Calculated properties

GGA-PBE gives Zr2Ag [No. 139] a volume of 21.5 Å³ per atom. Measurements on it find a volume of 21.08 Å³/atom (diffraction).
MACE-MPA-0 (machine-learned potential) gives CrSi2 [No. 225] a volume of 13.7 Å³ per atom. Experimentally, CrSi2 (P6422) has a volume of 12.02 Å³/atom (diffraction).
PET-OMat-S (machine-learned potential) predicts that Ta3Cr3Ga2 [No. 25] has a volume of 15.0 Å³ per atom.
GGA-PBEsol predicts that Au2AgSn [No. 38] has a volume of 18.3 Å³ per atom.
GGA-PBEsol predicts that GeSi3C4 [No. 156] has a volume of 10.7 Å³ per atom.
GGA-PBEsol gives Mg2ZnO3 [No. 156] (-0.8% (0001) biaxial strain) a volume of 11.8 Å³ per atom.
CHGNet 0.3.0 (machine-learned potential) predicts that epsilon-Bi2O3 (remark: doubtful: it relaxed to a cell whose proportions differ from the given one's by over 8%) has a volume of 17.3 Å³ per atom. Measurements on it find a volume of 17.62 Å³/atom (293 K, diffraction).
PBE+D3(BJ) gives 1T-SnSe2 [P-3m1] a volume of 25.6 Å³ per atom. As measured, SnSe2 (P-3m1) has a volume of 25.74 Å³/atom (diffraction).
r²SCAN gives D0a Cu3Al (-3% (001) biaxial strain) a volume of 11.7 Å³ per atom.
r²SCAN gives elpasolite Cs2LiYCl6 [No. 225] a volume of 28.8 Å³ per atom. When it is measured, the volume is 28.82 Å³/atom (diffraction).
PBE+U predicts that MnV3F14 [C2/m] has a volume of 16.1 Å³ per atom.
SevenNet-l3i5+D3(BJ) (machine-learned potential) predicts that BaSrZr2O6 [Pmm2] has a volume of 14.9 Å³ per atom.